When C4H4O2 (space group P21) (at 2 GPa) is calculated with r²SCAN+D3(BJ), the electron effective mass m* is 1.59 m0.

When Cd<sub>2</sub>Sn<sub>2</sub>AsSb<sub>3</sub> (space group C2, no. 5) (biaxially strained by -2.25% in the (100) plane, cell otherwise fixed) is calculated with r²SCANh, the calculated minimum direct energy gap is 0.470 eV.

We ran GFN1-xTB (tight binding) on RuO2 (space group P42/mnm) and found that its average volume per atom is 11 Å³ per atom. Experimentally, it has a volume of 10.45 Å³/atom (diffraction).

When In<sub>6</sub>S<sub>7</sub> (space group P2<sub>1</sub>/m, no. 11) (-1.5% equibiaxial strain in (010)) is calculated with r2SCAN meta-GGA, the distance from In to its farthest first-shell neighbor is 3.064 Å and the out-of-plane strain normal to (010) is 0.993 %.